Crystal & Symmetry & System & Functional & Remark & Result & expt. \\
\hline
Ca2MnO3 & Immm & +2.4% uniaxial strain along [010] & DFT (r2SCAN) & - & length of lattice vector a 3.282 angstrom; cell parameter along the b axis 4.832 angstrom; unit cell dimension c 9.823 angstrom; mass per unit volume 3.904 g cm⁻³; mean nearest-neighbour (NN) spacing 2.279 angstrom; minimum distance from O to its nearest neighbors 2.249 angstrom & - \\
Co9ZnGa2 & P4/mmm & - & DFT-PBEsol & - & length of lattice vector a 3.535 angstrom; unit cell dimension c 10.59 angstrom; mass per unit volume 9.226 g cm⁻³; mean nearest-neighbour (NN) spacing 2.493 angstrom; minimum distance from Ga to its nearest neighbors 2.497 angstrom; largest Ga–ligand distance in the first coordination shell 2.506 angstrom & - \\
calcite-type InBO3 & - & - & DFT (r2SCAN) & - & length of lattice vector a 4.850 angstrom; unit cell dimension c 15.51 angstrom; mass per unit volume 5.473 g cm⁻³; mean nearest-neighbour (NN) spacing 1.538 angstrom; minimum distance from In to its nearest neighbors 2.174 angstrom; largest In–ligand distance in the first coordination shell 2.174 angstrom & a = 4.822, c = 15.438 Å (296 K, diffraction) \\
InCdGaF6 & P312 & - & DFT (r2SCAN) & - & length of lattice vector a 5.633 angstrom; unit cell dimension c 5.565 angstrom; mass per unit volume 4.462 g cm⁻³; mean nearest-neighbour (NN) spacing 2.040 angstrom & - \\
Ti3TaIn2C2 & P3m1 & - & DFT (r2SCAN) & - & length of lattice vector a 3.125 angstrom; unit cell dimension c 14.27 angstrom; mass per unit volume 7.958 g cm⁻³; mean nearest-neighbour (NN) spacing 2.351 angstrom & - \\
Se & Cmme & at 4.5 GPa & r2SCAN+D3(BJ) & doubtful: the cell's symmetry or starting geometry may have kept it from a lower structure & length of lattice vector a 4.302 angstrom; cell parameter along the b axis 9.702 angstrom; unit cell dimension c 4.261 angstrom; mass per unit volume 5.899 g cm⁻³; mean nearest-neighbour (NN) spacing 2.221 angstrom; minimum distance from Se to its nearest neighbors 2.221 angstrom & Se (hexagonal (metallic), P3121) at ambient pressure: density 4.79 g/cm³ \\
Sc3SiSe2 & C2/c & - & DFT (r2SCAN) & - & length of lattice vector a 6.753 angstrom; cell parameter along the b axis 11.60 angstrom; unit cell dimension c 6.694 angstrom; mass per unit volume 4.317 g cm⁻³; mean nearest-neighbour (NN) spacing 2.696 angstrom; ∠(a, c) of the conventional cell 109.7 ° & - \\
AgCu & P4/mmm & -0.75% uniaxial strain along [110] & DFT (r2SCAN) & - & length of lattice vector a 2.769 angstrom; unit cell dimension c 3.763 angstrom; mass per unit volume 9.869 g cm⁻³; mean nearest-neighbour (NN) spacing 2.707 angstrom; minimum distance from Ag to its nearest neighbors 2.707 angstrom; largest Ag–ligand distance in the first coordination shell 2.769 angstrom & unstrained AgCu (amorphous): density 9.75 g/cm³ (metallic glass) \\
Mg5In & Amm2 & - & DFT (r2SCAN) & - & length of lattice vector a 5.225 angstrom; cell parameter along the b axis 3.161 angstrom; unit cell dimension c 16.42 angstrom; mass per unit volume 2.893 g cm⁻³; mean nearest-neighbour (NN) spacing 3.150 angstrom & - \\
C6H7NO3 & P21/m & at 1.5 GPa & r2SCAN+D3(BJ) & - & length of lattice vector a 5.649 angstrom; cell parameter along the b axis 5.841 angstrom; unit cell dimension c 8.581 angstrom; mass per unit volume 1.657 g cm⁻³; mean nearest-neighbour (NN) spacing 1.171 angstrom; minimum distance from O to its nearest neighbors 1.215 angstrom & - \\
Mg4Zn2S3Te3 & P3m1 & at 3 GPa & DFT (r2SCAN) & - & length of lattice vector a 4.138 angstrom; unit cell dimension c 20.23 angstrom; mass per unit volume 3.913 g cm⁻³; mean nearest-neighbour (NN) spacing 2.440 angstrom; average Mg-site bond length (4 nearest neighbors) 2.553 angstrom & - \\
Ni2Cu & P-3m1 & +1.5% biaxial strain in the (0001) plane & DFT-PBEsol & - & length of lattice vector a 2.502 angstrom; unit cell dimension c 6.015 angstrom; mass per unit volume 9.213 g cm⁻³; mean nearest-neighbour (NN) spacing 2.452 angstrom; minimum distance from Ni to its nearest neighbors 2.433 angstrom; largest Ni–ligand distance in the first coordination shell 2.502 angstrom & - \\
MoRuCo & P63/mmc & +2.25% uniaxial strain along [1-100] & DFT (r2SCAN) & - & length of lattice vector a 4.216 angstrom; unit cell dimension c 5.208 angstrom; mass per unit volume 10.77 g cm⁻³; mean nearest-neighbour (NN) spacing 2.469 angstrom; minimum distance from Ru to its nearest neighbors 2.604 angstrom; largest Ru–ligand distance in the first coordination shell 2.784 angstrom & - \\
C2H8ClN5O & P-1 & at 2 GPa & HSE06+D3 & - & length of lattice vector a 5.915 angstrom; cell parameter along the b axis 5.991 angstrom; unit cell dimension c 8.603 angstrom; mass per unit volume 1.738 g cm⁻³; mean nearest-neighbour (NN) spacing 1.135 angstrom; minimum distance from O to its nearest neighbors 0.975 angstrom & - \\
Mn2Ir3Zn & P4/mmm & - & DFT-PBEsol & not the ground state & length of lattice vector a 2.664 angstrom; unit cell dimension c 10.84 angstrom; mass per unit volume 16.24 g cm⁻³; mean nearest-neighbour (NN) spacing 2.555 angstrom & - \\
BaFeIrO6 & P312 & at 1.5 GPa & DFT-PBEsol & - & length of lattice vector a 5.095 angstrom; unit cell dimension c 5.484 angstrom; mass per unit volume 6.484 g cm⁻³; mean nearest-neighbour (NN) spacing 1.937 angstrom; average Ir-site bond length (6 nearest neighbors) 1.925 angstrom & - \\
Pd3Bi2Se2 & C2/m & +1.5% uniaxial strain along [001] & DFT (r2SCAN) & - & length of lattice vector a 11.94 angstrom; cell parameter along the b axis 8.493 angstrom; unit cell dimension c 8.611 angstrom; mass per unit volume 9.464 g cm⁻³; mean nearest-neighbour (NN) spacing 2.577 angstrom; minimum distance from Bi to its nearest neighbors 2.798 angstrom & Pd3Bi2Se2 (C2/m): a = 11.748, b = 8.433, c = 8.422 Å (293 K, X-ray powder diffraction, on the paper's own axes) \\
Na2CuCl3 & I4/mmm & - & hybrid DFT (HSE06) & - & length of lattice vector a 3.928 angstrom; unit cell dimension c 16.00 angstrom; mass per unit volume 2.903 g cm⁻³; mean nearest-neighbour (NN) spacing 2.575 angstrom & - \\
In7GaTe3Se5 & P3m1 & -1.5% biaxial strain in the (0001) plane & HSE06+D3 & - & length of lattice vector a 4.043 angstrom; unit cell dimension c 35.30 angstrom; mass per unit volume 5.488 g cm⁻³; mean nearest-neighbour (NN) spacing 2.681 angstrom; minimum distance from Ga to its nearest neighbors 2.554 angstrom; largest Ga–ligand distance in the first coordination shell 2.630 angstrom & - \\
Sr4CuAuAs2 & P4/mmm & P4/mmm order with 33% unlike pairs & DFT (r2SCAN) & - & length of lattice vector a 5.384 angstrom; unit cell dimension c 7.607 angstrom; mass per unit volume 5.729 g cm⁻³; mean nearest-neighbour (NN) spacing 3.265 angstrom & - \\
LiCuZnHfS4 & P222 & - & hybrid DFT (HSE06) & - & length of lattice vector a 5.409 angstrom; cell parameter along the b axis 5.513 angstrom; unit cell dimension c 5.551 angstrom; mass per unit volume 4.441 g cm⁻³; mean nearest-neighbour (NN) spacing 2.365 angstrom; minimum distance from Li to its nearest neighbors 2.401 angstrom & - \\
LaNa2BiS4 & P-1 & -3% uniaxial strain along [001] & DFT (r2SCAN) & - & length of lattice vector a 8.232 angstrom; cell parameter along the b axis 8.279 angstrom; unit cell dimension c 8.900 angstrom; mass per unit volume 4.480 g cm⁻³; mean nearest-neighbour (NN) spacing 2.829 angstrom; minimum distance from Na to its nearest neighbors 2.814 angstrom & - \\
CoPt6Fe5 & Cmmm & at 10 GPa & DFT-PBEsol & - & length of lattice vector a 3.747 angstrom; cell parameter along the b axis 11.24 angstrom; unit cell dimension c 7.317 angstrom; mass per unit volume 16.26 g cm⁻³; mean nearest-neighbour (NN) spacing 2.605 angstrom; minimum distance from Co to its nearest neighbors 2.607 angstrom & - \\
NaBiTi2O6 & C2/m & - & hybrid DFT (HSE06) & - & length of lattice vector a 10.80 angstrom; cell parameter along the b axis 5.403 angstrom; unit cell dimension c 5.645 angstrom; mass per unit volume 4.596 g cm⁻³; mean nearest-neighbour (NN) spacing 1.930 angstrom; ∠(a, c) of the conventional cell 111.7 ° & Na0.5Bi0.5TiO3 (alloy, rhombohedral perovskite, R3c): density 6.01 g/cm³ (ceramic, X-ray density, powder XRD Rietveld) \\